DFT results

orthorhombic MnTe (Cmc21, #36) (uniaxial strain ε = +2.4% along [100]) was studied in optB88-vdW+U, where its average volume per atom equals 33.3 Å³/atom. In the lab, unstrained MnTe (P63/mmc) shows a volume of 26.62 Å³/atom (diffraction).

Within RS-DDH, monoclinic Zn2Ge2PAs3 (C2, #5) is found to have a calculated band gap of 1.05 eV.

wurtzite InP was studied in r²SCAN, where its calculated band gap equals 1.11 eV. Measurements on InP (P63mc) find a band gap of 1.42 eV (nanostructure, 300 K, photoluminescence).

Within BLYP, cubic VAlO4 (F-43m, #216) is found to have an average volume per atom of 21.9 Å³/atom.

tetragonal Ga3Ag (P4/mmm, #123) was studied in HSE06, where its electronic density of states near the Fermi level (within about 0.2 eV) equals 0.331 states/eV per atom and its average Fermi velocity equals 15.04 10⁵ m/s.

Within HSE06, monoclinic Al2GaBP4 (Pm, #6) is found to have an a-axis lattice constant of 5.286 Å, a unit-cell parameter b of 3.667 Å, a unit-cell edge length c of 7.429 Å, a mass density of 2.980 g/cm^3, a ⟨dNN⟩ of 2.179 Å and a β angle of the conventional unit cell of 90.09 °.

tetragonal GaRh2BaAs (I4mm, #107) ((100) biaxial strain, ε = +0.5%) was studied in SevenNet-0 (machine-learned potential) (remark: without LO-TO splitting), where its highest-frequency Γ mode without LO–TO splitting equals 224 cm^-1.

Within r²SCAN, tetragonal Al2InPAs2 (I-4m2, #119) (uniaxial strain ε = -3% along [110]) (remark: without LO-TO splitting) is found to have a highest-frequency Γ mode without LO–TO splitting of 412 cm^-1.